First-principles data

| Crystal | Space group | Case | Functional | Remark | Result | experiment |
|---|---|---|---|---|---|---|
| Ni₃Ge | - | thin film exposing the (100) face, slab thickness of about 9 Å | r²SCAN | - | average DOS within approximately ±0.2 eV of the Fermi level 0.893 states/eV per atom | - |
| Ba₂AuAs | Fm-3m, cubic | - | HSE | - | polycrystalline P-wave velocity 3.064 km/s; transverse wave speed cT in a polycrystalline solid 1.776 km/s; Debye temperature (elastic) 185.0 K | - |
| YTlSeTe | R3m, rhombohedral | point defect Seᵢ⁰, supercell of 28 atoms | HISS | - | calculated largest gap near EF 1.746 eV; calculated occupied-unoccupied gap 1.746 eV | - |
| In₄Al₃Sb₇ | Cm, monoclinic | point defect V_{In}⁰ (site 1 of 4), supercell of 42 atoms | PBE0 | doubtful | total spin magnetic moment of the cell 1 μ_B | - |
| SrMg₂Rh (11-20) surface | R3m, rhombohedral | d_slab = 6.9 Å | r²SCAN | - | γ_surf 0.80 J/m² | - |
| WHg2TlF6 | Immm | O substituting for F (site 1 of 2), 1 in 18 | GGA-PBEsol | - | average DOS within approximately ±0.4 eV of the Fermi level 0.644 states/eV per atom | - |
| Ti2Nb4CN5 | P1 | neutral Ti vacancy (next to 6 N), 36-atom cell | r²SCAN | - | average DOS within approximately ±0.4 eV of the Fermi level 0.387 states/eV per atom | - |
| MnCo2Ge | I4/mmm | - | HSE | - | calculated Eg 0.00 eV | MnCo2Ge (L21 Heusler, Fm-3m): band gap = 0 eV (metallic, no gap) |
| TiTa2Mo3 | P4/mmm | neutral Mo vacancy (next to 8 Ta), 24-atom cell, from the pure elements | mBEEF | doubtful: it includes the strain energy of another functional's geometry | defect formation energy 3.35 eV | - |
| RbLiZnO₂ | C2/m, monoclinic | - | GAM | - | electron band mass 0.35 m0 | - |
| YAuSi | P6₃mc, hexagonal | - | r²SCAN | - | cell volume per atom 20.7 Å3/atom | volume = 20.03 Å³/atom (diffraction) |
| Y₂CuSe (100) surface | Cmcm, orthorhombic | d_slab = 3.9 Å | vdW-DF3-opt1 | - | work function 3.12 eV | - |
| TaW₃Mo₂ | P4/mmm, tetragonal | point defect Bi_{W} (next to 4 Mo and 4 W), 1-in-12 replacement | r²SCAN | - | lattice parameter a 3.201 Å; lattice parameter c 9.598 Å; mean distance between the dopant and its 8 nearest neighbours 2.833 Å; volume change per atom 1.821 % | - |
| ordered Sc₀.₆₂₅In₀.₃₇₅N | P4mm, tetragonal | point defect S_{N} (site 8 of 8), S doping level: 3.12% | HSE | - | calculated largest gap near EF 1.154 eV; calculated occupied-unoccupied gap 0.000 eV | - |
| Y2CoRh3B4C2 | C222 | - | OFR2 | doubtful: it includes the strain energy of another functional's geometry | enthalpy of mixing ΔH_mix from the I4/mmm end members YRh₂B₂C and YCo₂B₂C 7.879 meV per atom | - |
| Ba2Mg4Sn3Sb | P-4m2 | Ge substituting for Sb, 1 in 4 | rev-vdW-DF2 | doubtful: it includes the strain energy of another functional's geometry | substitutional energy 0.29 eV | - |
| ordered Mg₀.₄Hg₀.₂Zn₀.₄Te | Imm2, orthorhombic | point defect Zn_{Mg}⁰, 30-site supercell, all Δμ = 0 relative to the elemental phases | N12 | doubtful: it includes the strain energy of another functional's geometry | defect formation energy 0.57 eV | - |
| TaNb₂W₂Si₁₀ (010) surface | Fmmm, orthorhombic | d_slab = 8.0 Å | vdW-DF2 | - | work function 4.31 eV | - |
| ZrRh2Cu | Fm-3m | neutral Zr vacancy, 32-atom cell, from the pure elements | WC | doubtful: it includes the strain energy of another functional's geometry | defect formation energy 4.79 eV | - |
| TiVO4 | Pca21 | Cr substituting for V, 12.5% Cr | GGA-PBEsol | - | total spin magnetic moment of the cell 9 μ_B; maximum atom-resolved spin moment 2.235 μ_B | - |
| LiScSi₂O₆ clinopyroxene (001) surface | C2/c, monoclinic | d_slab = 10.1 Å | HISS | - | ionization potential (IP) 7.60 eV | - |
| SrLa₂P₂N₆ | P-1, triclinic | - | CAM-B3LYP | - | calculated largest gap near EF 6.434 eV; calculated occupied-unoccupied gap 6.434 eV | - |
| Cs₂PoI₆ (111) surface | Fm-3m, cubic | d_slab = 6.8 Å | GGA-PBEsol | - | ionization potential (IP) 5.86 eV | - |
| Au2Ag | Pnma | (100) surface, 5.8 Å film | r²SCAN | - | γ_surf 1.09 J/m² | - |